orthorhombic BaCaMg4Bi4 [Cmme] by DFT-r2SCAN -> lattice constant a 6.467 Å, lattice parameter b 14.96 Å, lattice parameter c 12.88 Å, ρ_calc 5.920 g cm⁻³, nearest-neighbor distance averaged over all atoms 3.069 Å
tetragonal Sr2Ti2O5 [P4/mmm] by DFT-r2SCAN -> lattice constant a 3.920 Å, lattice parameter c 7.628 Å, ρ_calc 4.972 g cm⁻³, nearest-neighbor distance averaged over all atoms 2.123 Å
orthorhombic Ca2In [Pnma] by DFT-r2SCAN -> lattice constant a 7.253 Å, lattice parameter b 5.370 Å, lattice parameter c 9.937 Å, ρ_calc 3.347 g cm⁻³, nearest-neighbor distance averaged over all atoms 3.279 Å, shortest Ca–neighbor distance in the first coordination shell 3.222 Å; vs measured: a = 7.275, b = 5.371, c = 9.99 Å (diffraction, on the paper's own axes)
trigonal Ce2AgAuSi2 [P3m1], uniaxial [1-100] strain of -4.5% by DFT-PBEsol -> lattice constant a 4.183 Å, lattice parameter c 8.105 Å, ρ_calc 8.459 g cm⁻³, nearest-neighbor distance averaged over all atoms 2.640 Å, shortest Au–neighbor distance in the first coordination shell 2.429 Å, longest Au bond length in the first coordination shell 2.465 Å